ordered Zn0.2Cd0.8S0.8Se0.2 (P1, triclinic), under uniaxial strain of -1.5% in the [010] direction by PBEsol => energy relative to the unstrained cell 1.023 meV/atom, uniaxial stress, positive in tension -0.809 GPa
Pb7SSe5Te (R3m, rhombohedral) by GFN1-xTB (tight binding) => volume 26 Å³ per atom
CrAl (P4/nmm) by MACE-MPA-0 (machine-learned potential) => bulk modulus 137 GPa
CaGeCl4 (C2/m, monoclinic) by rev-vdW-DF2 => formation energy -1.8 eV per atom
CuV2S6 (C2/m, monoclinic) by r2SCAN+D3(BJ) (remark: doubtful: it includes the strain energy of another functional's geometry) => formation energy -0.7 eV per atom
Pd2AuTe6 (P-31c) by SevenNet-l3i5 (machine-learned potential) => bulk modulus 48 GPa
Cr3Cu7 (C2/m, monoclinic) by r2SCAN (remark: not the ground state) => formation energy 0.3 eV per atom
BaCu4Se3 (Cmcm), -1.5% biaxial strain in the (100) plane by BEEF-vdW (remark: doubtful: the gap is so narrow that the bands may be crossed or inverted) => theoretical band gap 0.1 eV
Pb7Si2C3 (P3m1, trigonal) by PBEsol => reflectance at 589 nm 65.02 %, refractive index at 589 nm 2.293, extinction coefficient at 589 nm 3.921, refractive index at 193 nm 1.056, extinction coefficient at 193 nm 2.043
C5H10N2O6 (P21), at 8 GPa by HSE06+D3(BJ) => volume 7 Å³ per atom; vs measured: C5H10N2O6 (P21) at ambient pressure: volume = 9.01 Å³/atom (80 K, diffraction)
ordered Mg0.5Hg0.5SnO3 (R3, rhombohedral) by MACE-MPA-0 (machine-learned potential) => bulk modulus 129 GPa
AgAlO2 (P63/mmc), +1.2% biaxial strain in the (11-20) plane by PBEsol => theoretical band gap 1.4 eV; vs measured: AgAlO2 (Pna21): optical gap = 2.8 eV (give or take 0.1, at an unstated temperature, by diffuse reflectance, on a powder)
K2N2F (C2/m) by PET-MAD-S 1.6 (machine-learned potential) => formation energy -1.3 eV per atom
α-TeO2, +1% (001) biaxial strain by LAK => volume 16 Å³ per atom; vs measured: unstrained TeO2 (P41212): volume = 14.70 Å³/atom (diffraction)
Cu6BiSbSe8 (Amm2, orthorhombic), +2.4% (001) biaxial strain by r2SCAN => volume 23 Å³ per atom
BaPdSb (P63/mmc, hexagonal) by HSE06 => volume 30 Å³ per atom
HgI (I4/mmm, tetragonal) by r2SCAN+rVV10 => hole mass (harmonic mean over directions) 0.549 m_e
Nb5Ru (P4/mmm, tetragonal), +1% (001) biaxial strain by r2SCAN => strain normal to the (001) plane -0.852 %
LaHfAgN (Cmcm, orthorhombic) by PBEsol => formation energy -1.0 eV per atom
Sr3Ga2O6 (R-3c) by TASK => theoretical band gap 4.0 eV
Fe5Ni6Ga (C2/m, monoclinic) by r2SCAN => volume 11 Å³ per atom
Ni2AgS4 (P2/m), -1.6% biaxial strain in the (001) plane by r2SCAN => lattice constant a 5.900 Å, lattice constant b 6.847 Å, lattice constant c 6.490 Å, density 4.989 g/cm³, mean distance to the nearest neighbour 2.264 Å, shortest distance from Ag to its first shell of neighbours 2.459 Å
Co3Cu3Bi2 (Amm2, orthorhombic) by WC => magnetic moment 0.5 μB per atom
KUCuS3 (Cmcm, orthorhombic), [001] axis strained by +1.5%, remaining dimensions unchanged by r2SCAN => magnetic moment 0.3 μB per atom
Zr2ZnAl (Pmmm, orthorhombic) by r2SCAN+D3(BJ)-ATM+SOC => volume 19 Å³ per atom
Nb3SbO8F4 (Pmm2, orthorhombic) by PBEsol (remark: doubtful) => electron effective mass 0.61 electron masses
Ga4Sb3N (Pm-3m, cubic) by PET-OMat-S (machine-learned potential) => formation energy 0.5 eV per atom
Sn2Cr3Te8 (C2/m, monoclinic) by PBEsol => mean distance from the Te site to its first shell of neighbours 2.804 Å
TiTaO4 (P2/c, monoclinic) by r2SCAN => lattice constant a 4.704 Å, lattice constant b 5.647 Å, lattice constant c 5.050 Å, density 7.249 g/cm³, mean distance to the nearest neighbour 1.949 Å, β of the conventional cell 91.11 °
wurtzite-stannite Cu2CdSiS4 by PBEsol0 => theoretical band gap 3.0 eV; vs measured: band gap = 2.45 eV (orthorhombic)
antiperovskite Ca3SnO (Pm-3m), at 1 GPa by r2SCAN+D3(BJ) => volume 22 Å³ per atom; vs measured: Ca3SnO (Pm-3m) at ambient pressure: volume = 22.59 Å³/atom (diffraction)
TiW2NiSi4 (Pm, monoclinic), under uniaxial strain of -1.2% in the [010] direction by HSE06 => density of states within about 0.2 eV of the Fermi level 0.483 states/eV per atom